1. GaAlN2 [R3m], biaxially strained by +3% in the (0001) plane: DFT-r2SCAN calculated bandgap energy 2.79 eV
2. SnHf2O6 [C2]: DFT-PBEsol calculated bandgap energy 3.64 eV
3. NbW2MoSe8 [Pmm2], under uniaxial strain of -3% in the [001] direction: PBE+D3(BJ) calculated bandgap energy 0.00 eV
4. GeSi6C [Pm], under uniaxial strain of +1.6% in the [010] direction: DFT-PBEsol calculated bandgap energy 0.00 eV
5. vacancy-ordered double perovskite Rb2SeBr6 [Fm-3m], on the lattice of K2SeBr6: PBE+D3(BJ) calculated bandgap energy 1.50 eV
6. PdAu2In3 [Cmmm], biaxially strained by -1% in the (100) plane: DFT-PBE calculated bandgap energy 0.00 eV
7. FeCoPtNi [Pmmm], +0.75% uniaxial strain along [010]: DFT-PBEsol calculated bandgap energy 0.00 eV
8. ScVC2 [R-3m], biaxially strained by +1.5% in the (0001) plane: DFT (LDA) calculated bandgap energy 0.00 eV
9. P, sheet: WC calculated bandgap energy 0.63 eV
10. Ta3S5Te, sheet, +1% biaxial strain in its plane: DFT-PBE calculated bandgap energy 0.00 eV
11. TiPtNi2Si4 [Pm], keeping the ZrPtNi2Si4 lattice: SCAN calculated bandgap energy 0.00 eV
12. CaNb2O6 [Pbcn], +1.5% biaxial strain in the (001) plane, other dimensions held: PBE0@PBE (remark: doubtful: the step to a band edge, which was taken from another method's bands, may not hold here) calculated bandgap energy 6.51 eV
13. strontium monosulfide [Fm-3m], keeping the SrSe lattice: DFT-PBE calculated bandgap energy 2.67 eV; vs measured: unstrained SrS (face-centred cubic, Fm-3m): band gap 4.3 eV
14. La2LuScO6 [Pm]: DFT-r2SCAN calculated bandgap energy 3.84 eV
15. Sn2Ge3SiN8 [Cm]: DFT-r2SCAN calculated bandgap energy 1.56 eV
16. MgZn [P-6m2], +1.5% biaxial strain in the (0001) plane: PBE+D4 calculated bandgap energy 0.00 eV; vs measured: unstrained MgZn (oP4 (AuCd type), Pmma): band gap 0 eV (a metal, no gap)
17. CsRbHfF6 [P3m1]: HSE06@PBE calculated bandgap energy 9.63 eV
18. Bi2Te2S [R3m]: HSE06@PBE calculated bandgap energy 0.97 eV; vs measured: Bi2Te2S (R-3m): band gap 0.22 eV (polycrystal, from the Seebeck coefficient against temperature)
19. Pd4GeSi3 [Pm], under uniaxial strain of -1% in the [100] direction: DFT-PBE calculated bandgap energy 0.00 eV
20. scandium(III) nitride [P6_3/mmc]: r²SCAN+rVV10 calculated bandgap energy 0.35 eV; vs measured: ScN (Fm-3m): band gap 0.9 eV
21. gallium mononitride [P6_3/mmc]: GW (G₀W₀@PBE) calculated bandgap energy 2.15 eV; vs measured: GaN (2H, P63mc): band gap 3.39 eV (300 K)
22. lead(II) zirconate [Amm2]: DFT-HSE06 calculated bandgap energy 3.68 eV
23. Ag2SiF6 [Fm-3m]: HSE06@PBE calculated bandgap energy 4.41 eV
24. HfMoO5 [I4mm], external pressure of 7.5 GPa: DFT-r2SCAN calculated bandgap energy 1.48 eV
25. Pb2LaBiO6 [P4/mmm]: PW91 calculated bandgap energy 0.00 eV
26. PtSSe [C2/m], -0.5% uniaxial strain along [001]: PBE+D3(BJ) calculated bandgap energy 0.00 eV
27. ditantalum carbide [P-31m]: DFT-PBE calculated bandgap energy 0.00 eV; vs measured: Ta2C (hexagonal L'3 type, P63/mmc): band gap 0 eV (a metal, no gap)
28. WMo3N4 [P-6m2], +3.6% shear strain between [11-20] and [1-100]: DFT-PBEsol calculated bandgap energy 0.00 eV
29. CoBr2, sheet: DFT-HSE06 calculated bandgap energy 3.24 eV
30. AlSc4N5 [R-3m], biaxially strained by +1% in the (0001) plane: DFT-PBEsol (remark: doubtful: the gap is so narrow that the bands may be crossed or inverted) calculated bandgap energy 0.05 eV
31. Pt2Ni2GeSi3 [P4mm], biaxially strained by +2% in the (001) plane: DFT (LDA) calculated bandgap energy 0.00 eV
32. cubic perovskite barium zirconium oxide: DFT-PBE calculated bandgap energy 3.24 eV; vs measured: band gap 4.97 eV (powder, 295 K, diffuse reflectance)